Computed values

Formula, Space group, Theory, Atomic volume [A^3/atom], experimental value
TlSr2AcS4, P2/m, r2SCAN+rVV10, 28.6, -
GaCrTiC, P63mc, r²SCAN, 12.4, -
Ac2YHoO6, P21/c, r²SCAN, 15.9, -
La3Sn2Ge2, Immm, r²SCAN, 28.6, -
V2CrSr3O9, P-3m1, r2SCAN+U, 11.3, -
V2MnSrNa2O8, P21/c, r2SCAN+U, 13.1, "volume 13.29 Å³/atom (293 K, diffraction)"
Ir3La8PTe4, R-3m, r2SCAN+rVV10, 30.3, -
Sc5Ge4, Pnma, r²SCAN, 19.8, -
Li4Pd3PtO8, C2/m, r²SCAN, 10.3, -
CaIr2GaP, P4/nmm, r²SCAN, 16.7, -
Sn12SrK10, I-43m, r²SCAN, 38.5, -
RbTlTiO3, Cmcm, r²SCAN, 19.2, -
Au2ScSr, P4/mmm, r²SCAN, 23.1, -
Sc2Y2CBr4Cl, C2/m, r2SCAN+rVV10, 23.6, -
half-Heusler MnIrSb, F-43m, r²SCAN, 19.1, -
ZnCo2Zr3, P4/mmm, r²SCAN, 17.2, -
AuGdSrSe3, Cmcm, r2SCAN+rVV10, 25.3, -
Na3LiU2Te6, C2/m, r2SCAN+rVV10, 31.0, -
trinickel silicide, P63/mmc, r²SCAN, 10.4, -
AgPd5Y2, I4/mmm, r²SCAN, 17.4, -
TiTa5W6, Immm, r²SCAN, 16.7, -
HoBaLiTe3, Cmcm, r2SCAN+rVV10, 31.6, -
Ir3Ho5, P4/ncc, r²SCAN, 22.9, -
RbFr3Te2O8, P-3m1, r²SCAN, 24.1, -
CrNaCs2I6, P-3m1, r2SCAN+U+rVV10, 40.6, -
NiFe5Ti6, Cmmm, r²SCAN, 13.2, -
Bi4Cu3Sc3, I-43d, r²SCAN, 21.6, -
RhCoMnSb, F-43m, r²SCAN, 14.7, -
ScCuRb2Cl6, Fm-3m, r2SCAN+rVV10, 24.7, -
HfZnCs2S4, Fddd, r2SCAN+rVV10, 31.8, -
C12H22O6Zn, P-1, r2SCAN+rVV10, 8.6, "volume 9.13 Å³/atom (100 K, diffraction)"
Zn3Pt12Mo, P4/mmm, r²SCAN, 14.9, -